Computed values

| compound | space group | system | experimental value | method | remark | result |
|---|---|---|---|---|---|---|
| intermetallic AgPt5 | C2/m, No. 12 | - | - | MS-B86bl | doubtful: it includes the strain energy of another functional's geometry | E_f 0.02 eV per atom |
| PdSe5 (palladium selenide) | P2/m, No. 10 | - | - | v2-sregTM | - | calculated band gap Eg 0.00 eV |
| Y2AlInO6 | Cm | -1% biaxial strain in the (100) plane | - | r²SCAN | - | lowest optical-branch frequency at the BZ center (negative for an imaginary mode) 89.74 cm⁻¹ |
| intermetallic LaPt2ZnAg | F222, No. 22 | - | - | r²SCAN+D3(BJ) | - | mean atomic volume 19.8 A^3/atom |
| Mg4LaY | F-43m | - | - | LDA | - | density of electronic states g(E) within roughly 0.2 eV on either side of the Fermi level 1.053 states/eV per atom |
| K2CdSiTe4 | I-42m, No. 121 | sheared by +3.6% between the [110] and [001] axes | - | HLE17 | - | calculated direct band gap 1.587 eV |
| intermetallic Sc2PdAg | P4/mmm, No. 123 | - | - | PBEsol | - | c13 92.65 GPa; c33 128.4 GPa; c44 44.01 GPa; Poisson's ratio νH in the Hill approximation 0.362; aggregate compressional wave velocity VP 4.646 km/s; vt (polycrystal) 2.162 km/s |
| PtGaSi (platinum gallium silicide) | F-43m, No. 216 | - | - | SG4 | - | density of electronic states g(E) within roughly 0.2 eV on either side of the Fermi level 0.340 states/eV per atom; average band velocity magnitude at EF 9.180 10⁵ m/s; Hill-averaged shear modulus GH 22.92 GPa; VRH-averaged elastic modulus E 65.46 GPa; c11 174.2 GPa; c12 140.8 GPa |
| SrAuSb (strontium gold antimonide) | Amm2, No. 38 | - | SrAuSb (P63/mmc): volume 27.40 Å³/atom (diffraction) | AM05 | - | mean atomic volume 28.0 A^3/atom |
| TaMoS3Te | P3m1, No. 156 | +2% isotropic strain within the (0001) plane | - | r²SCAN+D3(BJ) | - | mean atomic volume 21.0 A^3/atom |
| intermetallic Hf4LiCu | Cmmm, No. 65 | - | - | PBEsol | - | E_f -0.01 eV per atom |
| beta-tungstic oxide | Pbcn, No. 60 | +0.5% uniaxial deformation along [100] | - | CHGNet 0.3.0 (machine-learned potential) | without LO-TO splitting | highest phonon wavenumber at q = 0 (without LO–TO splitting) 1038 cm⁻¹ |
| Cs2SbOF5 | I4mm, No. 107 | - | - | evGW0@r²SCAN | - | calculated direct band gap 7.270 eV |
| CaYCuSi (calcium yttrium copper silicide) | F-43m, No. 216 | - | - | r²SCAN | - | mean atomic volume 21.6 A^3/atom |
| MgHf2C (magnesium hafnium carbide) | P6_3/mmc, No. 194 | - | - | r²SCAN | - | mean atomic volume 18.2 A^3/atom |
| Sc2Hf2O7 | C2/m | - | - | PBEsol | - | E_f -3.51 eV per atom |